Simulation summary

[PET-OMAD-S (machine-learned potential)] VTa2CN2 [Pm]: Voigt–Reuss–Hill shear modulus = 151.9 GPa, polycrystalline Young's modulus (Hill) = 385.5 GPa, Poisson's ratio (Voigt–Reuss–Hill average) = 0.269, v_L (polycrystal) = 6.402 km s⁻¹, S-wave velocity of the polycrystalline material = 3.601 km s⁻¹, Debye temperature from elastic wave velocities = 541.4 K
[DFT-r2SCAN] CrPbF6 [R-3]: formation energy = -2.7 eV per atom
[LAK] ZrLiRbF6 [P312], constrained to the RbLiTiF6 lattice: calculated E_gap = 7.7 eV
[PET-OMat-S (machine-learned potential)] Na6In2As3P [Cm]: wavenumber of the lowest-lying optical phonon at the Brillouin zone centre (negative if imaginary) = -34.85 cm-1
[PET-MAD-S 1.6 (machine-learned potential)] Mg2NaCsAsP [Imm2]: volume = 28 A^3/atom
[DFT-PBEsol] Al3InSb4 [R3m]: wavenumber of the lowest-lying optical phonon at the Brillouin zone centre (negative if imaginary) = 32.14 cm-1
[DFT-r2SCAN] Al4CuIr [I422]: resistivity ρ at 300 K = 19 uOhm cm
[DFT-r2SCAN] VSr3PO8 [R3m]: hole effective mass (harmonic mean over directions) = 2.500 m0
[DFT-r2SCAN] Al5GaSbAs5 [P3m1]: electron effective mass m* = 0.14 m0
[DFT-r2SCAN] Ba3SSe2 [Immm]: direction-averaged optical dielectric constant = 4.635, directionally averaged long-wavelength refractive index = 2.153
[optB88-vdW] InZnLuY [I-4m2] (remark: doubtful: it includes the strain energy of another functional's geometry): enthalpy of mixing ΔH_mix from the Fm-3m end members Y2ZnIn and Lu2ZnIn = 0.126 meV atom⁻¹
[DFT-PBEsol] cesium silver bismuth chloride double perovskite [Fm-3m], (001) biaxial strain, ε = -1.6%: volume = 30 A^3/atom [experimental value: unstrained Cs2AgBiCl6 (Fm-3m): volume = 31.43 Å³/atom (293 K, diffraction)]
[DFT-r2SCAN] AgAu2Cu2 [C2/c], (001) biaxial strain, ε = +1.5%: a-axis length = 4.977 Å, unit-cell parameter b = 13.86 Å, lattice constant c = 4.823 Å, theoretical density = 13.60 g/cm3, average nearest-neighbor distance = 2.706 Å, shortest Ag nearest-neighbour distance = 2.722 Å
[DFT-r2SCAN] Ba2Sr2Bi2O [I4/mmm] (remark: doubtful: the cell and its end members may not have kept one structure): enthalpy of mixing ΔH_mix from the I4/mmm end members Ba4Bi2O and Sr4Bi2O = 87.30 meV atom⁻¹
[DFT-PBEsol] In2B3P4As [R3m]: DOS near E_F (about ±0.2 eV) = 0.237 states/eV per atom
[EAM (force field)] Mo2Ta [P4/nmm]: volume = 16 A^3/atom